Measurements on GdBO3 (C2/c) find a saturation moment per atom of 1.32 μB (powder, 2 K, magnetisation saturated in 9 T). PBE+U predicts that π-GdBO3 (space group #15) has a total magnetic moment per atom of 1.4 Bohr magnetons per atom.
HSE06@PBE gives calcium gallium tantalum nitride (Ca2GaTaN4) (space group #99) a calculated direct band gap of 2.456 eV.